rhombohedral HgSSeZn (R3m, rhombohedral), 4/4 SL by Stillinger-Weber (force field) -> volume 23.7 Å³/atom
ordered In₀.₅Ga₀.₅S, ultrathin sheet by DFT-r2SCAN (remark: doubtful: it includes the strain energy of another functional's geometry) -> formation energy -0.70 eV/atom
FeI₂, ultrathin sheet by rev-vdW-DF2 -> formation energy -0.29 eV/atom
Rh by DFT-PBE -> volume 14.0 Å³/atom; vs lab value: volume 13.75 Å³/atom (diffraction)
monoclinic Al₂As₃In₂Sb (C2, monoclinic) by DFT-PBE -> mean electron effective mass 0.06 m_e
zinc-blende AlP (F4̄3m, cubic) by revPBE -> mean electron effective mass 0.33 m_e
trigonal CdHgS₃Zn (P3m1, trigonal) by DFT-PBEsol -> density 5.689 g/cm³, mean distance to the nearest neighbour 2.426 Å, lattice constant a 4.009 Å, lattice constant c 9.950 Å, mean distance from S to its 4 nearest neighbours 2.470 Å
tetragonal CeHfO₄ (P4/mmm, tetragonal), 1/1 SL by DFT-PBEsol -> density 8.899 g/cm³, mean distance to the nearest neighbour 2.234 Å, lattice constant a 3.688 Å, lattice constant c 5.248 Å, mean distance from Ce to its 8 nearest neighbours 2.309 Å, mean distance from Hf to its 8 nearest neighbours 2.219 Å
monoclinic ordered RhSi₀.₅Ge₀.₅ (P2₁/c, monoclinic), 2/2 SL by DFT-r2SCAN -> density 8.811 g/cm³, mean distance to the nearest neighbour 2.413 Å, lattice constant a 6.581 Å, lattice constant b 6.314 Å, lattice constant c 5.562 Å, β of the conventional cell 90.09 °
orthorhombic Ge₄NbSi₄VW₂ (Pmma, orthorhombic), 2/2 SL by DFT-PBEsol -> calculated band gap 0.00 eV
hexagonal CNNb₂ (P6̄m2, hexagonal), 2/2 SL by DFT-r2SCAN -> density 7.859 g/cm³, mean distance to the nearest neighbour 2.227 Å, lattice constant a 3.004 Å, lattice constant c 11.45 Å, mean distance from N to its 6 nearest neighbours 2.253 Å, mean distance from C to its 6 nearest neighbours 2.245 Å
trigonal Au₂B₄C₄InLi (P3̄m1, trigonal), 2/2 SL by vdW-DF-cx -> density of states within about 0.4 eV of the Fermi level 0.300 states/eV per atom
monoclinic Br₂Cl₂Zr (P2, monoclinic), 2/2 SL by PBE+D3(BJ) (remark: doubtful) -> mean electron effective mass 3.08 m_e
Sn2S3Te (C2) by DFT-PBE -> volume 33.8 Å³/atom
BiSbTe3, sheet, two layers, parallel, Te over Te by HSE06@PBE -> calculated band gap 0.99 eV
tetragonal ordered CaTe₀.₅Se₀.₅ (P4/mmm, tetragonal), 1/1 SL by SCAN -> hole mass (harmonic mean over directions) 0.376 m_e
tetragonal PbTiO3 (P4mm) by HSE03 -> calculated band gap 2.93 eV
MnS2, sheet, two layers, parallel, S over S by DFT (LDA) -> net magnetic moment 0.91 μB/atom
hexagonal MoNbSe₄ (P6̄m2, hexagonal) by PBE+D3(BJ) -> formation energy -0.75 eV/atom
tetragonal Hf₂N (P4₂/mnm, tetragonal) by DFT-PBEsol -> volume 15.1 Å³/atom
TaWSi2C4 (I-4), 1 + 1 superlattice by DFT-PBEsol -> formation energy 0.30 eV/atom
Bi₂SeTe₂, ultrathin sheet, parallel-stacked bilayer, Te on top of Bi by DFT (LDA) -> electron affinity 4.81 eV
CdSeSiTe₂, ultrathin sheet by DFT-PBEsol (remark: doubtful) -> density of states within about 0.2 eV of the Fermi level 0.366 states/eV per atom
Sb₂SeTe₂, ultrathin sheet, parallel-stacked bilayer, Se on top of Te by HSE06@PBE -> calculated band gap 0.67 eV